[r2SCAN+SOC] TaGe (I-4m2), on the lattice of GaGe: N(E) within ~0.2 eV of EF = 0.580 states/eV per atom
[DFT (PBEsol)] hexagonal Y2AlAs3 (P-6m2, #187): N(E) within ~0.2 eV of EF = 0.205 states/eV per atom
[RPBE] monoclinic FeTi2S2Se2 (C2/m, #12), at 20 GPa: N(E) within ~0.2 eV of EF = 0.411 states/eV per atom
[DFT (PBE)] cubic Zn2AgAl (F-43m, #216), on the lattice of Li2AgAl: N(E) within ~0.2 eV of EF = 0.376 states/eV per atom, Fermi-surface average of vF = 12.12 10⁵ m/s, isotropically averaged Drude plasma energy = 9.548 eV, bulk resistivity × MFP, directional mean = 6.624 10⁻¹⁶ Ω m²
[DFT (PBEsol)] ZrHfSi2 (Pmmn): N(E) within ~0.2 eV of EF = 0.419 states/eV per atom
[DFT (PBE)] trigonal Hg2PBr (P3m1, #156): N(E) within ~0.2 eV of EF = 0.286 states/eV per atom, Fermi-surface average of vF = 6.110 10⁵ m/s
[DFT (LDA)] orthorhombic ZrSnSe4 (Cmmm, #65): N(E) within ~0.2 eV of EF = 0.239 states/eV per atom
[AM05] rhombohedral BiRuTi2O6 (R3, #146): N(E) within ~0.2 eV of EF = 0.335 states/eV per atom
[DFT (r2SCAN)] FeS (F-43m): N(E) within ~0.2 eV of EF = 0.730 states/eV per atom, Fermi-surface average of vF = 4.665 10⁵ m/s, spin polarisation near the Fermi level = 24.25 %, highest spin moment of any atom = 1.002 μ_B [measured: FeS (P-62c): ordered moment = 3.21 μB (for Fe)]
[RPBE] B31 NiSi: N(E) within ~0.2 eV of EF = 0.259 states/eV per atom
[PBE+D3(BJ)] orthorhombic Cu2PbSiO4 (Pmmm, #47): N(E) within ~0.2 eV of EF = 0.214 states/eV per atom
[PW91] TiWO5 (Amm2): N(E) within ~0.2 eV of EF = 0.077 states/eV per atom
[DFT (LDA)] NaCl-type GaAs: N(E) within ~0.2 eV of EF = 0.533 states/eV per atom, Fermi-surface average of vF = 9.754 10⁵ m/s, modulus of rigidity (Hill average) = 25.86 GPa, isotropic Young's modulus in the Voigt–Reuss–Hill (VRH) scheme = 70.65 GPa, relative energy vs. the wurtzite polymorph = 259.9 meV atom⁻¹ [measured: GaAs (F-43m): shear modulus = 47 GPa (polycrystal, 298 K), Young's modulus = 118 GPa]
[SCAN] L12 PdAu3: N(E) within ~0.2 eV of EF = 0.349 states/eV per atom, Fermi-surface average of vF = 9.088 10⁵ m/s
[vdW-DF-C09] tetragonal Pt3Ni3As2 (P-4m2, #115): N(E) within ~0.2 eV of EF = 1.155 states/eV per atom
[DFT (LDA)] tetragonal MnFe3 (P4/mmm, #123): N(E) within ~0.2 eV of EF = 1.117 states/eV per atom, Fermi-surface average of vF = 2.410 10⁵ m/s, spin polarisation near the Fermi level = 40.11 %, highest spin moment of any atom = 2.195 μ_B
[DFT (PBEsol)] hexagonal MoWN2 (P-6m2, #187), +2.4% biaxial strain in the (10-10) plane: N(E) within ~0.2 eV of EF = 0.560 states/eV per atom, E_strain = 26.91 meV atom⁻¹, average in-plane normal stress (+ tensile, − compressive) = 17.28 GPa
[DFT (PBEsol)] orthorhombic WTi3Si4 (Pmm2, #25), -1% uniaxial strain along [001] (remark: doubtful: the average over energy may be far from the value at the Fermi level itself, and can even change the other way): N(E) within ~0.2 eV of EF = 0.490 states/eV per atom
[DFT (PBE)] orthorhombic Cu3Sn (Pmmn, #59), +0.8% biaxial strain in the (001) plane: N(E) within ~0.2 eV of EF = 0.274 states/eV per atom, E_strain = 0.527 meV atom⁻¹, average in-plane normal stress (+ tensile, − compressive) = 0.681 GPa
[DFT (PBEsol)] monoclinic RuRh (C2, #5), +0.5% biaxial strain in the (010) plane: N(E) within ~0.2 eV of EF = 0.964 states/eV per atom, E_strain = 1.223 meV atom⁻¹, average in-plane normal stress (+ tensile, − compressive) = 3.175 GPa
[DFT (LDA)] VGeSi (F222): N(E) within ~0.2 eV of EF = 0.600 states/eV per atom
[WC] orthorhombic CoPtCu2 (Pmmm, #47): N(E) within ~0.2 eV of EF = 1.127 states/eV per atom, Fermi-surface average of vF = 2.547 10⁵ m/s, spin polarisation near the Fermi level = -72.29 %, highest spin moment of any atom = 1.762 μ_B
[DFT (LDA)] L12 ScGa3 (Pm-3m, #221): N(E) within ~0.2 eV of EF = 0.401 states/eV per atom
[revTPSS] PtLi4 (Im-3m): N(E) within ~0.2 eV of EF = 0.222 states/eV per atom